DFT results

Task: estimate the DFT-r2SCAN result for Sr3Ga2Cu2O5Se2 in I4/mmm, No. 139 (-0.5% uniaxial deformation along [100]).
Answer: lattice constant c 27.42 Å, crystallographic density D_x 6.068 g/cm³, mean nearest-neighbor separation 2.236 Å, minimum first-shell distance around Se 2.490 Å, maximum first-shell bond length around selenium 2.493 Å and strain averaged over the two transverse directions 0.199 %

Q: What does rVV10 give for C5H10N2O5 in C2/c, No. 15 (under 0.5 GPa)?
A: The CBM effective mass is 8.08 m_0.

Q: What does DFT-PBEsol give for CaSnTe2 in P4/mmm, No. 123?
A: The C44 is 12.64 GPa, the ν (Hill average) is 0.264, the v_L (polycrystal) is 3.734 km/s, the polycrystalline transverse sound velocity is 2.114 km/s and the elastic Debye temperature θ_D is 221.8 K.

Q: What does OFR2 give for HfIr5In4 in P4/mmm, No. 123?
A: The ΔH_f is -0.33 eV atom⁻¹.

Q: What does DFT-HSE06 give for AlFeO3 in R3c, No. 161 (remark: not the ground state)?
A: The theoretical E_gap is 3.19 eV.

Task: estimate the DFT-HSE06 result for KLi2LaBr6 in R3, No. 146.
Answer: ΔH_f -1.97 eV atom⁻¹

Q: What does HISS give for C4H6N4O3S2 in P-1, No. 2 (under 3 GPa)?
A: The CBM effective mass is 2.17 m_0.

Task: estimate the DFT-PBEsol result for bcc Sb.
Answer: D(E) averaged from about 0.2 eV below to about 0.2 eV above E_F 0.602 states/eV per atom and Fermi velocity averaged over the Fermi surface 14.60 10⁵ m/s

Q: What does HLE17 give for a two-dimensional crystal of GeBiSbTe4 (in-plane strain: +1.2%, biaxial) (remark: doubtful)?
A: The EA is 6.15 eV.

Task: estimate the DFT-r2SCAN result for bcc Y in Im-3m (at 2 GPa).
Answer: a 4.001 Å, crystallographic density D_x 4.609 g/cm³, mean nearest-neighbor separation 3.465 Å and average distance from the Y site to its 8 nearest neighbors 3.465 Å
Measurements on Y (β, bcc, Im-3m) at ambient pressure find a = 4.11 Å and a density of 4.25 g/cm³ (high-temperature phase).

Q: What does DFT-PBEsol give for ordered BaSi0.25Ge0.75 in Cm, No. 8 (-0.8% uniaxial deformation along [010])?
A: The D(E) averaged from about 0.2 eV below to about 0.2 eV above E_F is 0.361 states/eV per atom, the strain energy is 0.411 meV atom⁻¹ and the uniaxial stress σ (positive in tension) is -0.503 GPa.

Q: What does MACE-MPA-0 (machine-learned potential) give for ordered Mg0.5Cd0.5Se in P-4m2, No. 115?
A: The compression modulus is 43 GPa.

Q: What does SevenNet-l3i5+D3(BJ) (machine-learned potential) give for MgGeN2 in Cm, No. 8?
A: The ΔH_f is -0.64 eV atom⁻¹.

Task: estimate the DFT-HSE06 result for Zn4P6N12S in I-43m, No. 217.
Answer: theoretical E_gap 5.79 eV

Q: What does rev-vdW-DF2 give for Rb2TlLuCl6 in P4/mmm, No. 123?
A: The ΔH_f is -1.94 eV atom⁻¹.

Task: estimate the MS0 result for BiTaTe4 in C2/m, No. 12 (remark: doubtful: it includes the strain energy of another functional's geometry).
Answer: ΔH_f -0.14 eV atom⁻¹

Q: What does vdW-DF2 give for Ti3Sn in Pmmn, No. 59?
A: The D(E) averaged from about 0.2 eV below to about 0.2 eV above E_F is 1.159 states/eV per atom.

Task: estimate the HISS result for tetragonal ErPO4 (remark: doubtful: the run may have ended in a false, metastable or unconverged electronic or spin state).
Answer: theoretical E_gap 0.00 eV

Q: What does DFT-PBEsol give for TiNbAl6 in Cmme, No. 67 (under 6 GPa)?
A: The theoretical E_gap is 0.00 eV.

Task: estimate the PET-OMat-S (machine-learned potential) result for PtCuF4 in Immm, No. 71 (+3% strain along the [100] axis, no transverse cell relaxation).
Answer: strain energy 2.864 meV atom⁻¹ and uniaxial stress σ (positive in tension) 2.099 GPa

Task: estimate the DFT-HSE06 result for OsGe in P213, No. 198.
Answer: theoretical lowest direct band-gap energy E_dir 1.004 eV

Task: estimate the GFN1-xTB (tight binding) result for TaNb2WS8 in Imm2 (remark: doubtful: it relaxed to a cell whose proportions differ from the given one's by over 8%).
Answer: D(E) averaged from about 0.4 eV below to about 0.4 eV above E_F 0.724 states/eV per atom

Task: estimate the PBEsol+D3(BJ) result for RbMgAs in P4/nmm, No. 129.
Answer: lowest zone-center optical phonon frequency (negative if imaginary) 74.08 cm^-1

Q: What does DFT-PBEsol give for NaAlSe2 in I-42d, No. 122 (+1.6% uniaxial deformation along [110])?
A: The atomic volume is 25.7 Å3/atom.
As measured, unstrained NaAlSe2 (C2/c) has a volume of 24.88 Å³/atom (diffraction).